Computed values

Formula, Space group, Case, expt., Theory, Remark, Result
HfTiCAs, P-6m2, -, -, PET-OMat-S (machine-learned potential), -, lowest ω_opt(Γ) (< 0 if imaginary) 87.06 1/cm
GaRbCs2F6, C2/m, -, -, WC, doubtful: it includes the strain energy of another functional's geometry, excess enthalpy over a mechanical mixture of P-1 Rb3GaF6 and P-1 Cs3GaF6 -20.68 meV per atom
ordered In0.2Al0.8N, R-3m, -, -, DFT (PBEsol), -, volume per atom 9 Å³/atom
MnO, Cmc21, "-3% (001) biaxial strain, out-of-plane dimension fixed", unstrained MnO (Fm-3m): ordered moment = 4.8 μB (for Mn), r2SCAN0, -, maximum atom-resolved spin moment 4.199 μB; energy relative to the unstrained structure 20.71 meV per atom; avg. in-plane stress (+ = tension) -8.836 GPa
KFr2H3, I4/mmm, -, -, DFT (PBEsol), -, computed band-gap energy 2.0 eV
Ga2ZnMgSr, I-4m2, -, -, DFT (PBEsol), -, lowest ω_opt(Γ) (< 0 if imaginary) 89.53 1/cm; phonon-limited basal-plane resistivity at 300 K 16.39 micro-ohm cm; phonon-limited electrical resistivity ρc at 300 K 9.993 micro-ohm cm; EPC constant λ 0.357; mean free path of electrons at 300 K 10.51 nm
ZnCuPtSr, R3m, +2.4% [1-100] uniaxial strain, -, SG4, -, volume per atom 21 Å³/atom
HgTe, F-43m, -, volume = 33.70 Å³/atom (diffraction), DFT (r2SCAN), -, volume per atom 36 Å³/atom
wolframite-type MoMgO4, -, pressurized to 2 GPa, "MoMgO4 (C2/m): optical gap = 4.97 eV (the energy at which the edge's Urbach tails converge, from 100 to 500 K, by optical absorption, on a single crystal)", DFT (r2SCAN), -, computed minimum direct band gap 2.969 eV
Mo2V5, I4/mmm, in the unit cell of Ta5Mo2, -, LAK, -, computed band-gap energy 0.0 eV
GaZn2AuY, I-4m2, -, -, rMS-RPBEl, -, volume per atom 19 Å³/atom
TaSc2LiO6, R3, -, -, DFT (PBEsol), doubtful, directional harmonic mean hole mass ⟨1/mh*⟩⁻¹ 2.963 m0